Computed values

According to WC, magnesium tin nitride (MgSnN<sub>2</sub>) (R-3m) has an energy of formation of -0.6 eV per atom. According to LDA, K6O2BrI (P4/mmm) has a hole mass (harmonic mean over directions) of 1.161 m_e. At the HSE06 level, CrTi<sub>2</sub>S<sub>2</sub>Se<sub>4</sub> (P3m1) shows a theoretical band gap of 0.0 eV. At the SCAN level, a nanosheet of SnPS<sub>3</sub> shows an electron affinity of 4.2 eV. According to PBE0@PBE, a sheet of MoSSe (+2% biaxial strain in its plane) (remark: doubtful) has an electron affinity of 3.2 eV. According to PBEsol, GeSi<sub>2</sub>C<sub>3</sub> (P6<sub>3</sub>mc) has a theoretical band gap of 1.6 eV. At the MACE-MPA-0 (machine-learned potential) level, intermetallic MnFe<sub>2</sub>Co<sub>9</sub> (P4/mmm) shows a volume of 11 Å³ per atom. According to PET-MAD-S 1.6+D3(BJ) (machine-learned potential), a nanosheet of gallium(II) telluride (GaTe) (uniaxial ΔL/L<sub>0</sub> = +1% along the in-plane direction orthogonal to a shortest lattice vector) has an energy relative to the unstrained cell of 0.639 meV/atom and a uniaxial stress, positive in tension of 0.578 N/m. At the rSCAN level, ScBN<sub>2</sub> (R3m) shows a mean electron mass of 1.40 electron masses. According to PBEsol, ordered Mg<sub>0.5</sub>Zn<sub>0.5</sub>GeO<sub>3</sub> (Cm) has an energy of formation of -1.8 eV per atom. At the HSE06@PBE level, tetragonal germanium oxide (pressure: 12 GPa) shows a theoretical smallest direct gap of 4.075 eV. As measured, GeO2 (rutile, P42/mnm) at ambient pressure has a band gap of 4.68 eV (10 K, optical absorption). At the PBE level, a nanosheet of diindium tritelluride (In<sub>2</sub>Te<sub>3</sub>) (at the lattice parameters of Sb<sub>2</sub>Te<sub>3</sub>) shows a mean distance to the nearest neighbour of 2.817 Å, a height between the outermost atoms of 5.627 Å and a mean distance from the In site to its first shell of neighbours of 3.073 Å. At the PBEsol level, a nanosheet of GaNaSSe (at the lattice parameters of InGaSSe) shows a mean distance to the nearest neighbour of 2.577 Å, a height between the outermost atoms of 5.783 Å and a mean distance from the Na site to its 4 nearest neighbours of 2.768 Å. According to r2SCAN+D3(BJ), β-magnesium dichloride has a volume of 22 Å³ per atom. In experiments on it, the volume is 22.68 Å³/atom (diffraction). At the RPBE level, Cd<sub>3</sub>PtSe<sub>3</sub>Te (P4/mmm) (remark: doubtful) shows a density of states within about 0.2 eV of the Fermi level of 0.285 states/eV per atom. At the PET-MAD-S 1.6 (machine-learned potential) level, Ti5Al2C3 (R-3m) shows a volume of 13 Å³ per atom.